{"compound": "YTlTe4", "space_group": "#125", "method": "r²SCAN+rVV10", "mean atomic volume [Å^3/atom]": 33}
{"compound": "Mo2O3(0001) surface", "space_group": "#167", "system": "on: cation", "method": "r²SCAN+U", "E_ads (CO, metal/metalloid ion site) [eV]": -0.63, "E_ads (H2O, metal/metalloid ion site) [eV]": -0.89, "adsorption energy difference (CO minus H2O) at a metal or metalloid cation site [eV]": 0.26}
{"compound": "NpIn3", "space_group": "Pm-3m", "system": "(111) surface", "method": "r2SCAN", "molecular H2O adsorption energy (DFT, r2SCAN) [eV]": -0.76}
{"compound": "Cu3YTe3", "space_group": "#148", "method": "r²SCAN+rVV10", "E_f [eV per atom]": -0.6}
{"compound": "HfSc16Bi15S48(01-12) surface", "space_group": "#146", "method": "r2SCAN", "remark": "may be polar", "surface formation energy [J/m²]": 0.4}
{"compound": "InCu3", "space_group": "#194", "method": "r²SCAN+rVV10", "D_calc [g cm⁻³]": 9.30, "E_hull (compound itself excluded from the hull) [meV atom⁻¹]": 19, "cohesive energy [eV per atom]": 3.78, "DOS(E_F) [per eV per atom]": 0.32}
{"compound": "CrB-type CaSi(010) surface", "method": "r2SCAN", "molecular NH3 adsorption energy (DFT, r2SCAN) [eV]": -0.70}
{"compound": "OsHfSi", "space_group": "#46", "method": "r2SCAN", "E_f [eV per atom]": -0.9}
{"compound": "ScPrSrO4", "space_group": "#19", "method": "HSE06", "remark": "4f levels left out", "theoretical E_gap [eV]": 5.7}
{"compound": "Pb27CoSn8Te36", "space_group": "Pm", "method": "r²SCAN+rVV10", "modulus of elasticity in shear [GPa]": 24, "Young's modulus E [GPa]": 60}
{"compound": "Sc2Mo3O12", "space_group": "Pbcn", "system": "interstitial Li", "method": "the study of a defect (r²SCAN, against HSE06's band edges, with one trapped carrier's self-interaction removed)", "defect formation energy E_f (E_F at midgap, most favorable chemical potentials) [eV]": -0.68, "midgap interstitial formation energy E_form relative to the elemental phase [eV]": -3.31}
{"compound": "Nd3MgIn2", "space_group": "P-3m1", "system": "(01-14) surface", "method": "r2SCAN", "work function Φ [eV]": 3.4}
{"compound": "Sn2Cd2Sb3P(111) surface", "space_group": "#5", "method": "r2SCAN", "surface formation energy [J/m²]": 0.4}
{"compound": "wurtzite MgS", "system": "non-spin-polarized", "method": "HSE06+D3", "mean atomic volume [Å^3/atom]": 22, "measured": "MgS (Fm-3m): volume 17.61 Å³/atom (diffraction)"}
{"compound": "Zn2CdO3", "space_group": "#36", "method": "HSE06", "theoretical E_gap [eV]": 1.9}
{"compound": "Pb2HfF8", "space_group": "C2/m", "method": "r²SCAN+rVV10", "net magnetic moment μ [μ_B/atom]": 0.0}